1. Al1 Fe2 Mn1 (space group I4/mmm), pressure: 3 GPa: r2SCAN largest spin moment on one atom 2.569 μB
2. In3GaAlN5 (space group R3m): PET-OMat-S (machine-learned potential) bulk modulus 136 GPa
3. ordered Ge₀.₅Si₁.₅C₃ (space group Cm), -2.4% (010) biaxial strain: PBE volume 9.7 Å³ per atom
4. NiCuAl (space group Imm2): PBEsol density of states within about 0.2 eV of the Fermi level 0.477 states/eV per atom, mean Fermi velocity 6.167 10⁵ m/s
5. Nb2 O8 Ta1 V1 (space group P2/m): BLYP net magnetic moment 0.20 μB per atom
6. Ta2Nb2CuAgAl10 (space group I4/mmm), +1% biaxial strain in the (001) plane: PBE (remark: doubtful: the average over energy may be far from the value at the Fermi level itself, and can even change the other way) density of states within about 0.4 eV of the Fermi level 0.577 states/eV per atom
7. C2 Pb1 Si1 (space group P6₃mc): PBEsol0 calculated band gap 2.35 eV
8. Au1 Cs1 (space group Pm3̄m): PBEsol mean electron effective mass 0.22 electron masses
9. Ge1 O4 Zr1 (space group I4̄m2), +3% (110) biaxial strain: LDA volume 12.5 Å³ per atom [experiment: unstrained Ge1 O4 Zr1 (I41/a): volume 10.41 Å³/atom (diffraction)]
10. ordered Ga₀.₅Al₀.₅As₀.₅Sb₀.₅ (space group R3m), pressure: 1 GPa: PBE lattice constant a 4.197 Å, lattice constant c 20.63 Å, density 4.644 g/cm³, mean distance to the nearest neighbour 2.528 Å
11. CuAu-ordered GaAlAs2 (space group P-4m2): HSE06@PBE calculated smallest direct gap 1.572 eV
12. O6 Sn1 Sr1 Ti2 (space group P4/mmm): PBEsol elastic constant C33 333.3 GPa, elastic constant C44 100.4 GPa, Poisson's ratio (Hill average) 0.267, longitudinal speed of sound in a polycrystal 7.654 km/s, transverse speed of sound in a polycrystal 4.318 km/s, elastic Debye temperature 627.7 K
13. Ge2 Mo1 Si4 W2 (space group Cm), -3% uniaxial deformation along [010]: PBEsol volume 13.6 Å³ per atom
14. Bi1 In1 N2 (space group P4/mmm): PET-MAD-S 1.6 (machine-learned potential) (remark: without LO-TO splitting) highest zone-center phonon frequency 233 cm⁻¹
15. C2 Hf1 Si1 (space group P6₃mc): PBEsol hole mass (harmonic mean over directions) 1.194 m_e
16. Co1 Si2 (space group P6/mmm): PBEsol net magnetic moment 0.14 μB per atom
17. Co1 O3 Sn1 (space group R3̄): PBEsol (remark: not the ground state) volume 11.2 Å³ per atom
18. MgMnSSe (space group Pmm2): PW91+U (remark: not the ground state) lowest optical phonon at the zone centre (negative if imaginary) 82.67 cm⁻¹
19. fcc Al: PET-MAD-S 1.6 (machine-learned potential) shear modulus (Hill average) 31.26 GPa, Young's modulus (Hill average) 83.36 GPa, elastic constant C11 115.2 GPa, elastic constant C12 67.53 GPa, elastic constant C44 37.45 GPa [experiment: shear modulus 27 GPa (99.5% pure), Young's modulus 70.6 GPa (fcc, 293 K), C11 108.2 GPa (single crystal, 293 K, isothermal), C12 60.41 GPa (single crystal, 300 K), C44 28.34 GPa (single crystal, 300 K)]
20. ordered Ge₀.₉Si₀.₁ (space group I4̄m2): PET-OMat-S (machine-learned potential) (remark: without LO-TO splitting) highest zone-center phonon frequency 376 cm⁻¹
21. Bi2 Fe1 Mn1 O6 (space group R3): PBE volume 12.3 Å³ per atom
22. In2GaAs3 (space group P3m1): PBEsol volume 26.4 Å³ per atom
23. trigonal K₂GeF₆, -0.5% uniaxial deformation along [0001]: MACE-MPA-0+D3(BJ) (machine-learned potential) energy relative to the unstrained cell 0.053 meV/atom, uniaxial stress, positive in tension -0.250 GPa
24. Co2 Fe3 Pd1 (space group P3̄m1): PBEsol volume 11.9 Å³ per atom